Crystal; Symmetry; System; Functional; Remark; Result; observed
Si5C3Ge2; Imm2; at 6 GPa; LDA; -; mean density of states in a window of roughly ±0.2 eV centred on EF 0.185 states/eV per atom; -
Ag3Sb; Pmm2; +1% (001) biaxial strain; r2SCAN; -; "distance from Sb to its farthest first-shell neighbor 3.268 angstrom; perpendicular strain ε⊥ along the (001) normal -1.369 %"; -
Mg2STe; P3m1; -1% biaxial strain in the (11-20) plane; MACE-MPA-0+D3(BJ) (machine-learned potential); -; "strain energy 0.787 meV atom⁻¹; average in-plane normal stress (+ tensile, − compressive) -0.429 GPa"; -
wurtzite indium arsenide; -; -; LAK; -; calculated Eg^dir 0.266 eV; InAs (wurtzite, P63mc): band gap = 0.44 eV (nanostructure, 300 K, polarized photocurrent spectroscopy)
palmierite-type strontium orthovanadate; -; -1.2% strain applied along the [0001] axis; r2SCAN; -; cell volume per atom 14.0 Å^3/atom; unstrained Sr3V2O8 (R-3m): volume = 14.10 Å³/atom (diffraction)
Ti3GeO8; Pm; +1% strain applied along the [010] axis; PBEsol; -; "distance from Ge to its farthest first-shell neighbor 1.927 angstrom; mean lateral strain ε_lat 0.260 %"; -
cubic cesium lead chloride; -; -; PBE; -; cell volume per atom 37.6 Å^3/atom; volume = 35.22 Å³/atom (diffraction)
β-SnF2; P212121; -; WC; doubtful: it includes the strain energy of another functional's geometry; ΔE relative to P41212 0.06 meV atom⁻¹; -
GeSi2C2Sn; P3m1; -; PBEsol; -; "unit-cell edge length a 3.489 angstrom; unit-cell parameter c 8.763 angstrom; density ρ 4.881 g/cm^3; mean nearest-neighbour distance 1.995 angstrom"; -
V2HfC3; C2/m; at the lattice parameters of HfTa2C3; PBE; -; "mean nearest-neighbour distance 2.204 angstrom; average V-site bond length (6 nearest neighbors) 2.234 angstrom"; -
orthorhombic tridymite (SiO2); C2221; +1.5% biaxial strain in the (001) plane; Vashishta (force field); -; "strain energy 1.298 meV atom⁻¹; average in-plane normal stress (+ tensile, − compressive) 0.942 GPa"; -
NbBGe2; P3m1; -; LDA; -; cell volume per atom 16.2 Å^3/atom; -